Calculated properties

Compound  Space group  Method  Remark  Result  measured
chalcopyrite CuGaS2  -  r2SCANh  without LO-TO splitting  highest phonon wavenumber at q = 0 (without LO–TO splitting) 368 cm⁻¹  highest zone-centre phonon 372 cm⁻¹ (chalcopyrite, Raman spectroscopy)
zinc-blende CdS  F-43m  HSE06  -  C33 73.3 GPa; C44 27.4 GPa; C66 27.4 GPa  -